Calculated properties

Ge3SiO8 (C2/m) by DFT-PBEsol -> calculated direct gap E$_{g}$,dir 2.238 eV
orthorhombic Ga$_{2}$AlPAs$_{2}$ (#44), +0.5% biaxial strain in the (001) plane by HSE06@PBE -> calculated direct gap E$_{g}$,dir 1.803 eV
hexagonal MoSeTe (#186), +1% biaxial strain in the (0001) plane by B3PW91 -> calculated direct gap E$_{g}$,dir 2.153 eV
trigonal ScInAlN$_{3}$ (#156) by DFT-HSE06 -> calculated direct gap E$_{g}$,dir 3.564 eV
tetragonal Al$_{3}$As$_{2}$Sb (#119), +1.5% uniaxial strain along [001] by AM05 -> calculated direct gap E$_{g}$,dir 1.110 eV
anatase TiO$_{2}$ (#141) by HSEsol -> calculated direct gap E$_{g}$,dir 3.947 eV [experiment: smallest direct gap = 3.5 eV (anatase)]
Sn3Se2Te (I4/mmm) by DFT-PBE (remark: doubtful: the gap is so narrow that the bands may be crossed or inverted) -> calculated direct gap E$_{g}$,dir 0.148 eV
tetragonal Na$_{2}$MgZnAs$_{2}$ (#115), -2% biaxial strain in the (001) plane by DFT (LDA) -> calculated direct gap E$_{g}$,dir 0.434 eV
orthorhombic MgSiAs$_{2}$ (#33) by DFT-PBEsol -> calculated direct gap E$_{g}$,dir 1.531 eV [experiment: MgSiAs2 (I-42d): optical gap = 1.83 eV (at an unstated temperature)]
ZnSnO3 (R32) by DFT (LDA) -> calculated direct gap E$_{g}$,dir 0.992 eV [experiment: ZnSnO3 (R-3): optical gap = 3.7 eV (at an unstated temperature, by optical absorption)]
tetragonal ZrGeO$_{4}$ (#115), at 6 GPa by GLLB-SC -> calculated direct gap E$_{g}$,dir 3.038 eV
tetragonal Zn$_{2}$SSe (#115), +2.4% biaxial strain in the (110) plane by GW (G0W0@PBEsol) -> calculated direct gap E$_{g}$,dir 2.172 eV